DFT results

crystal & space group & system & theory & remark & result & measured \\
\hline
KCaP & P4/nmm & - & hybrid DFT (HSE06) & - & computed minimum direct energy gap 1.557 eV & - \\
K2ScInO4 & P2/m & on the lattice of K2TlInO4 & hybrid DFT (HSE06) & - & computed energy gap 4.00 eV & - \\
Zn$_2$CdS$_3$ & I$\bar{4}$m2 & ε$_{biax}$ = +0.75% in the (001) plane & PET-OMAD-S (machine-learned potential) & - & V/N 21.0 A^3/atom & - \\
VAg & P4/nmm & on the lattice of TiAg & DFT (PBEsol) & - & net magnetization 0.46 μ_B/atom & - \\
TiGeO$_4$ & Pmn2$_1$ & - & DFT (r2SCAN) & without LO-TO splitting & highest Γ-point phonon frequency 836 cm^-1 & - \\
PbGaFe & F$\bar{4}$3m & - & r2SCAN-L & not the ground state & ΔH$_f$ 0.28 eV/atom & - \\
Au$_8$SeF$_6$ & R$\bar{3}$ & - & hybrid DFT (HSE06) & - & computed energy gap 0.00 eV & - \\
VZnAl2 & I-4m2 & - & optPBE-vdW & without LO-TO splitting & highest Γ-point phonon frequency 347 cm^-1 & - \\
ordered Mg$_{0.25}$Cd$_{0.25}$Zn$_{0.5}$S & R3m & - & DFT (PBEsol) & without LO-TO splitting & highest Γ-point phonon frequency 377 cm^-1 & - \\
cubic rubidium magnesium chloride & - & - & PBEsol+D3 & - & V/N 24.3 A^3/atom & RbMgCl3 (P63/mmc): volume = 25.54 Å³/atom (diffraction) \\
CoTiSi & P4/nmm & - & DFT (PBEsol) & - & V/N 13.0 A^3/atom & - \\
CuAg$_2$AsS$_4$ & I$\bar{4}$ & - & MACE-MPA-0 (machine-learned potential) & - & V/N 21.6 A^3/atom & - \\
ordered Zr$_2$BSn$_{0.5}$Ge$_{0.5}$ & P$\bar{6}$m2 & - & SCAN & - & electronic density of states near the Fermi level (within about 0.2 eV) 0.287 states/eV per atom & - \\
Co3InAl2 & P4/mmm & - & HSEsol & - & lowest Γ-point phonon frequency excluding acoustic modes (imaginary reported as negative) 125.1 cm^-1 & - \\
PdRhSc$_2$ & P4/mmm & - & DFT (r2SCAN) & - & lattice parameter a 3.217 Å; unit cell dimension c 6.647 Å; mass per unit volume 7.222 g/cm3; nearest-neighbor distance averaged over all atoms 2.806 Å & - \\
TiW2Co & Imm2 & - & EAM (force field) & - & incompressibility 214 GPa & - \\
calcium tellurate & P2/c & - & DFT (r2SCAN) & - & static ε$_r$ 10.4 & - \\
AlSc$_2$N$_3$ & Immm & under an applied pressure of 2 GPa & DFT (r2SCAN) & - & V/N 10.4 A^3/atom & - \\
In2TiF6 & C2/m & - & DFT (r2SCAN) & doubtful: it relaxed to a cell whose proportions differ from the given one's by over 8% & static ε$_r$ 25.7 & - \\
VFeAg$_2$S$_4$ & Amm2 & - & hybrid DFT (HSE06) & not the ground state & V/N 21.8 A^3/atom & - \\
W$_2$BiAuO$_8$ & I$\bar{4}$ & - & hybrid DFT (HSE06) & - & computed energy gap 3.21 eV & - \\
MgHgSi2Sb4 & I-4 & - & PET-OMAD-S (machine-learned potential) & - & V/N 29.7 A^3/atom & - \\
Cd$_4$SbAsBr$_2$ & I$\bar{4}$ & - & DFT (r2SCAN) & - & lowest Γ-point phonon frequency excluding acoustic modes (imaginary reported as negative) 26.34 cm^-1 & - \\
PdNiVTi$_5$ & Pmm2 & ε$_{biax}$ = +1.5% in the (100) plane & DFT (r2SCAN) & - & lattice parameter a 4.883 Å; cell length b 5.035 Å; unit cell dimension c 4.963 Å; mass per unit volume 6.197 g/cm3; nearest-neighbor distance averaged over all atoms 2.504 Å; minimum distance from Ti to its nearest neighbors 2.412 Å & - \\